r2SCAN+rVV10 gives TaVSbTe6 (space group P3) (remark: the magnetic order is undecided) a site magnetic moment (max.) of 1.64 μB, a saturation magnetic polarisation J_s of 0.03 T, an absolute DOS spin polarization at E_F of 10 % and a lowest energy among non-FM spin configurations, referenced to FM of -3 meV per magnetic atom. r2SCAN gives Sc₄MgSi₂ (space group Cmcm) (remark: the magnetic order is undecided) a site magnetic moment (max.) of 0.22 μB, a saturation magnetic polarisation J_s of 0.00 T, an absolute DOS spin polarization at E_F of 0.00 % and a lowest energy among non-FM spin configurations, referenced to FM of -1 meV per magnetic atom. r2SCAN+U gives NiTa₂O₆ (space group R3) a site magnetic moment (max.) of 1.68 μB, a saturation magnetic polarisation J_s of 0.00 T and a lowest energy among non-FM spin configurations, referenced to FM of -1.2 meV per magnetic atom. In experiments on NiTa2O6 (P42/mnm), the ordered moment is 1.93 μB (for Ni, at 2 K, by neutron diffraction, on a powder). r2SCAN+U+rVV10 predicts that NiNbF₈ (space group P2₁2₁2) (remark: the magnetic order is undecided) has a site magnetic moment (max.) of 1.00 μB, a saturation magnetic polarisation J_s of 0.10 T and a lowest energy among non-FM spin configurations, referenced to FM of 0.0 meV per magnetic atom. r2SCAN predicts that W₃Co₂Al (space group P4/mmm) has a site magnetic moment (max.) of 1.39 μB, a saturation magnetic polarisation J_s of 0.00 T, an absolute DOS spin polarization at E_F of 0.00 % and a lowest energy among non-FM spin configurations, referenced to FM of -28 meV per magnetic atom. r2SCAN+U predicts that TmCuO₃ (space group Pnma) (remark: 4f moments left out) has a site magnetic moment (max.) of 0.86 μB and a saturation magnetic polarisation J_s of 0.00 T. r2SCAN predicts that MgHf₂Ta₂C₂ (space group R3̄m) (remark: the magnetic order is undecided) has a site magnetic moment (max.) of 0.13 μB, a saturation magnetic polarisation J_s of 0.02 T, an absolute DOS spin polarization at E_F of 34 % and a lowest energy among non-FM spin configurations, referenced to FM of 2 meV per magnetic atom. r2SCAN+U predicts that ZnNi2O4 (space group I41/a) has a site magnetic moment (max.) of 1.00 μB, a saturation magnetic polarisation J_s of 0.34 T and a lowest energy among non-FM spin configurations, referenced to FM of 7.8 meV per magnetic atom. r2SCAN gives FeAl₂Sb₃ (space group P3m1) a site magnetic moment (max.) of 3.41 μB, a saturation magnetic polarisation J_s of 0.00 T and a lowest energy among non-FM spin configurations, referenced to FM of -195 meV per magnetic atom. r2SCAN+U gives ZrTiO₃ (space group Ibca) a site magnetic moment (max.) of 1.28 μB, a saturation magnetic polarisation J_s of 0.00 T and a lowest energy among non-FM spin configurations, referenced to FM of -43 meV per magnetic atom. r2SCAN predicts that ScCrS3 (space group P6322) has a site magnetic moment (max.) of 2.60 μB, a saturation magnetic polarisation J_s of 0.00 T and a lowest energy among non-FM spin configurations, referenced to FM of -103 meV per magnetic atom. r2SCAN predicts that VPt₂Al₃ (space group R3̄m) (remark: the magnetic order is undecided) has a site magnetic moment (max.) of 2.16 μB, a saturation magnetic polarisation J_s of 0.10 T and an absolute DOS spin polarization at E_F of 3 %. PBEsol predicts that NaBaTaReO6 (space group F-43m) has a site magnetic moment (max.) of 0.75 μB, a saturation magnetic polarisation J_s of 0.00 T, an absolute DOS spin polarization at E_F of 0.00 % and a lowest energy among non-FM spin configurations, referenced to FM of -74 meV per magnetic atom. r2SCAN gives GaRuNbO₆ (space group P312) a site magnetic moment (max.) of 1.07 μB and a saturation magnetic polarisation J_s of 0.00 T. r2SCAN gives Ti₄Si (space group P1̄) a site magnetic moment (max.) of 0.53 μB, a saturation magnetic polarisation J_s of 0.00 T and an absolute DOS spin polarization at E_F of 0.00 %. r2SCAN predicts that Gd3Ni2Pb (space group P21/m) has a site magnetic moment (max.) of 7.21 μB, a saturation magnetic polarisation J_s of 1.82 T, an absolute DOS spin polarization at E_F of 16 % and a lowest energy among non-FM spin configurations, referenced to FM of 4 meV per magnetic atom. r2SCAN+U gives LiBa₄MnWTeO₁₂ (space group P3̄m1) a site magnetic moment (max.) of 4.23 μB, a saturation magnetic polarisation J_s of 0.00 T and a lowest energy among non-FM spin configurations, referenced to FM of -8 meV per magnetic atom. r2SCAN+U predicts that SrMn₃O₄ (space group Cm) has a site magnetic moment (max.) of 4.03 μB, a saturation magnetic polarisation J_s of 0.00 T and a lowest energy among non-FM spin configurations, referenced to FM of -167 meV per magnetic atom. r2SCAN gives Z-phase CrNbN a site magnetic moment (max.) of 1.33 μB, a saturation magnetic polarisation J_s of 0.00 T, an absolute DOS spin polarization at E_F of 0.00 % and a lowest energy among non-FM spin configurations, referenced to FM of -49.9 meV per magnetic atom. r2SCAN gives HfMoCo₄ZnAl (space group P4/mmm) a site magnetic moment (max.) of 1.36 μB, a saturation magnetic polarisation J_s of 0.00 T, an absolute DOS spin polarization at E_F of 0.00 % and a lowest energy among non-FM spin configurations, referenced to FM of -59 meV per magnetic atom. r2SCAN predicts that Co₂Ni (space group Cmcm) has a site magnetic moment (max.) of 1.94 μB, a saturation magnetic polarisation J_s of 1.58 T, an absolute DOS spin polarization at E_F of 61 % and a lowest energy among non-FM spin configurations, referenced to FM of 148 meV per magnetic atom. r2SCAN gives Sc₃Co₃GaGe₂ (space group P6̄2m) a site magnetic moment (max.) of 1.53 μB, a saturation magnetic polarisation J_s of 0.00 T, an absolute DOS spin polarization at E_F of 0.00 % and a lowest energy among non-FM spin configurations, referenced to FM of -78 meV per magnetic atom. HSE06+D3 gives ZnCrTiSe₃S (space group P4₁) a site magnetic moment (max.) of 2.90 μB and a saturation magnetic polarisation J_s of 0.34 T. r2SCAN+U+rVV10 predicts that ordered MoOBr₀.₅Cl₂.₅ (space group P2₁) (remark: the magnetic order is undecided) has a site magnetic moment (max.) of 0.40 μB, a saturation magnetic polarisation J_s of 0.00 T and a lowest energy among non-FM spin configurations, referenced to FM of 0.0 meV per magnetic atom.